First-principles data

r2SCAN run on LuHf2N2 (P-3m1, No. 164) finished: heat of formation = -1.52 eV atom⁻¹
r2SCAN run on Th3TlN (Pm-3m, No. 221) finished: heat of formation = -0.75 eV atom⁻¹
HSE06+D3 run on RbAuBr4 (P21/c, No. 14) finished: heat of formation = -0.80 eV atom⁻¹ [measured: formation enthalpy = -497.5 kJ/mol (isoperibol solution calorimetry)]
r2SCAN+U run on CoO2 (Pa-3, No. 205) finished: heat of formation = -0.82 eV atom⁻¹
r2SCAN run on Bi2OClF3 (C2/m) finished: heat of formation = -2.05 eV atom⁻¹
r2SCAN+U run on Pb2MnSiO6 (C2/c, No. 15) finished: heat of formation = -1.97 eV atom⁻¹
PBE run on hR24-WB3 (R-3m) finished: heat of formation = -0.21 eV atom⁻¹
HSEsol run on Rb2AcBr5 (Pnma, No. 62) finished: heat of formation = -2.14 eV atom⁻¹
HSE06 run on CsSrTaO4 (Cmcm, No. 63) finished: heat of formation = -2.75 eV atom⁻¹
r2SCAN+rVV10 run on BaMg4GeAs2 (P63/mmc) finished: heat of formation = -0.84 eV atom⁻¹
r2SCAN+U run on FeOsO4 (P2/c, No. 13) finished: heat of formation = -1.41 eV atom⁻¹
r2SCAN+rVV10 run on SnICl (Pnma, No. 62) finished: heat of formation = -0.85 eV atom⁻¹